Simulation summary

We ran r²SCAN on a neutral F interstitial in Mg2CdZnO4 (P4/mmm) (32-atom cell) and found that its largest host-atom relaxation distance is 1.244 Å.
When the (0 0 1) surface plane of InCl (Cmcm) (slab thickness = 11.2 Å) is calculated with r²SCAN, the surface energy γ is 0.15 J m⁻².
We ran r²SCAN on the (1 1 0) surface plane of rock salt LiCl (slab thickness = 8.9 Å) and found that its ionization potential is 6.95 eV.
We ran LDA on a film, in (100) orientation, of TiSi (ca. 7 Å thick, outermost titanium exchanged for hafnium) and found that its electronic DOS in a window of about ±0.2 eV centered on the Fermi energy is 0.573 states/eV per atom.
We ran LDA on gray tin (Sn) and found that its ν_VRH is 0.275, its polycrystalline longitudinal sound velocity is 3.685 km s⁻¹, its aggregate shear-wave velocity V_S is 2.051 km s⁻¹ and its elastic Debye temperature θ_D is 209.3 K. As measured, it has a Debye temperature of 210 K (gray). As measured, Sn (I41/amd) has a longitudinal speed of sound of 3.32 km/s (polycrystal, 295 K) and a transverse speed of sound of 1670 m/s (298 K, rolled). As measured, Sn (beta (white tin), I41/amd) has a Poisson's ratio of 0.33.
When MoW2Si6 (Fmmm) is calculated with WC, the electronic DOS in a window of about ±0.2 eV centered on the Fermi energy is 0.076 states/eV per atom.
When the (110) surface of zinc-blende InSb (F-43m) (13.9 Å film) is calculated with GGA-PBE, the computed VBM–CBM gap is 0.44 eV. In the lab, bulk InSb (ZnS type, F-43m) shows a band gap of 0.17 eV (298 K).
We ran WC on a film, in (110) orientation, of Y2Si2O7 (ca. 11 Å thick, outermost oxygen exchanged for sulfur) and found that its ionization potential is 6.62 eV.
When a neutral aluminum vacancy (VAl) in ordered Ga0.5Al0.5N (P3m1) (36-atom host supercell) is calculated with GGA-PBEsol (remark: doubtful), the total magnetic moment per cell is 3 μB and the maximum spin magnetic moment on a single atom is 0.472 μB.
We ran r²SCAN on Li2ZnGe (F-43m) (remark: doubtful: it includes the strain energy of another functional's geometry) and found that its E_f is -0.35 eV atom⁻¹.
We ran r2SCAN+D3(BJ)-ATM on a neutral selenium vacancy (VSe) (site 1 of 5) in Al6Se5S (Cm) (pure-element reservoirs, 36-atom supercell) (remark: doubtful: it includes the strain energy of another functional's geometry) and found that its E_form is 3.49 eV.
We ran HSE06@PBE on the (1 1 0) surface plane of Pt3RbCsS4 (Fmm2) (slab thickness = 5.5 Å) (remark: doubtful: the step to a band edge, which was taken from another method's bands, may not hold here) and found that its ionization potential is 4.18 eV.
When a neutral C vacancy (site 1 of 3) in Ge3Si2C3 (P3m1) (32-atom cell) is calculated with GGA-PBEsol, the electronic DOS in a window of about ±0.4 eV centered on the Fermi energy is 0.184 states/eV per atom.
When As2Sb2SeTe5 (Pm) is calculated with PBE+D3(BJ), the length of lattice vector a is 7.110 Å, the cell length b is 4.111 Å, the c is 9.934 Å, the crystallographic density D_x is 6.529 g cm⁻³, the avg. NN distance r_NN is 2.846 Å and the lattice angle β of the conventional cell is 103.4 degrees.
When a freestanding sheet of rhombohedral Bi2Se3 (N = 2 layers) is calculated with LDA, the ionization potential is 5.68 eV.
We ran r²SCAN on the (0 0 1) surface plane of CdSb (Pbca) (slab thickness = 8.7 Å) and found that its ionization potential is 4.67 eV.